Calculated properties

With r²SCAN, we obtain for InCu2Mg8 (C2/m) a g(E_F) of 0.38 per eV per atom.

Calculations on Al3AuPd2Hf3 (P-62m) with r²SCAN yield an absorptive part of the interband relative permittivity at 0.5 eV of 45, an absorptive part of the interband relative permittivity at 0.75 eV of 30, an absorptive part of the interband relative permittivity at 1 eV of 37, an absorptive part of the interband relative permittivity at 1.25 eV of 35, an absorptive part of the interband relative permittivity at 1.5 eV of 38 and an absorptive part of the interband relative permittivity at 2 eV of 23.

With r²SCAN, we obtain for PdP4 (P21/c) an absorptive part of the interband relative permittivity at 0.5 eV of 31, an absorptive part of the interband relative permittivity at 0.75 eV of 23, an absorptive part of the interband relative permittivity at 1 eV of 19, an absorptive part of the interband relative permittivity at 1.25 eV of 14, an absorptive part of the interband relative permittivity at 1.5 eV of 9.9 and an absorptive part of the interband relative permittivity at 2 eV of 7.5.

Calculations on geminite (CuHAsO4·H2O) with r²SCAN+U+rVV10 yield a ΔE_f of -1.2 eV/atom. In the lab, it shows a formation enthalpy of -1112 kJ/mol for CuAsO5H3 (triclinic geminite, powder, 298.15 K, acid-solution calorimetry).

Calculations on NiFrCl3 (P63/mmc) with r²SCAN+U+rVV10 yield a theoretical smallest direct gap of 3.42 eV and a theoretical band gap including spin-orbit coupling of 3.37 eV.

With r²SCAN+U, we obtain for TiSn2V3P6O24 (P1) a nearest-neighbour P–O distance of 1.51 Å, a nearest-neighbour V–O distance of 1.85 Å, a nearest-neighbour Ti–O distance of 1.92 Å and a nearest-neighbour Sn–O distance of 2.21 Å.

With r²SCAN, we obtain for Ir5Nb2Ti (Pbam) a titanium 3d density of states at the Fermi energy per eV per titanium atom of 0.93, a niobium 4d density of states at the Fermi energy per eV per niobium atom of 0.59 and an iridium 5d density of states at the Fermi energy per eV per iridium atom of 0.35.

With r²SCAN, we obtain for PtPd5Ca8 (I-4) an average Bader volume per Ca atom of 14.7 Å³, an average Bader volume per Pd atom of 37.0 Å³ and an average Bader volume per Pt atom of 38.8 Å³.